When cubic SrHfO3 in Pm-3m (at p = 10 GPa) is calculated with DFT-r2SCAN, the average volume per atom is 13.3 Å³/atom.
When monoclinic Ta3W in P2/m is calculated with DFT-PBEsol, the average volume per atom is 17.1 Å³/atom.
When trigonal LiYTe2 in P3m1 is calculated with PET-OMat-S (machine-learned potential), the average volume per atom is 31.6 Å³/atom.
When trigonal Ga2PAs in P3m1 is calculated with DFT-PBEsol, the average volume per atom is 21.3 Å³/atom.
We ran DFT-r2SCAN on monoclinic BaCaN4 in C2 (under biaxial strain of -3% in the (001) plane) and found that its average volume per atom is 15.0 Å³/atom.
We ran DFT-PBEsol on OsGaCl6 in R-3m (remark: not the ground state; doubtful: two programs disagree under PBEsol) and found that its average volume per atom is 33.8 Å³/atom.
We ran optB86b-vdW on tetragonal ZrTiAg in P4/mmm and found that its average volume per atom is 18.9 Å³/atom.
When orthorhombic In2AlBAs4 in Amm2 (under biaxial strain of +1.5% in the (001) plane) is calculated with DFT (LDA), the average volume per atom is 22.6 Å³/atom.
We ran HISS on hexagonal FeGe and found that its average volume per atom is 15.7 Å³/atom. Measurements on FeGe (P213) find a volume of 12.89 Å³/atom (diffraction).
We ran r2SCAN-L on tetragonal HfAu2Ga in P4/mmm and found that its average volume per atom is 18.4 Å³/atom.
When monoclinic In3AlSb3As in Cm is calculated with DFT-HSE06, the average volume per atom is 31.7 Å³/atom.
We ran HISS+SOC on trigonal Si7Ge9 in P3m1 and found that its average volume per atom is 21.2 Å³/atom.